Calculated properties

revPBE+D3 gives ferroelectric NaNO2 (remark: the highest polar mode's) a TO(Γ) frequency of 1313 cm⁻¹.
PBE+D3 gives tetragonal InTlSe2 a bulk modulus B of 29 GPa.
r2SCAN, corrected for spin-orbit coupling predicts that cubic Mo2Hf [Fd-3m] has an E_f of -0.17 eV atom⁻¹. Experiment gives it a formation enthalpy of -19.2 kJ/mol (powder, high-temperature direct synthesis calorimetry).
HSEsol predicts that rhombohedral K3B6O10Cl [R3m] has a computed band-gap energy of 6.89 eV.